cadmium zinc sulfide CdZnS₂ (P6₃mc), -1% biaxial strain in the (10-10) plane by PBEsol (remark: doubtful) => static permittivity 9.4
hafnium zirconium selenide HfZr₃Se₈ (P1) by PBEsol => volume 22.6 Å³ per atom
strontium zirconium niobium oxide Sr₂ZrNbO₆ (Pmm2) by MACE-MPA-0 (machine-learned potential) => lowest optical phonon at the zone centre (negative if imaginary) -49.99 cm⁻¹
trigonal Se by PBE+D3(BJ) => volume 24.2 Å³ per atom [measured: volume 27.10 Å³/atom (diffraction)]
MnCoNi6 (R-3m) by PBE => net moment 1.02 μB per atom
As₅Ga₆P (Cm), -0.75% biaxial strain in the (001) plane by r2SCAN+D3(BJ) => mean electron mass 0.06 electron masses
GeMgO₄Zn₂ (Cm) by MACE-MPA-0 (machine-learned potential) => shear modulus (Hill average) 23.01 GPa, Young's modulus (Hill average) 63.43 GPa, Poisson's ratio (Hill average) 0.378, longitudinal speed of sound in a polycrystal 5.014 km/s, transverse speed of sound in a polycrystal 2.219 km/s, elastic Debye temperature 317.5 K
Ta3NbC4 (Pm-3m) by PBE => volume 11.2 Å³ per atom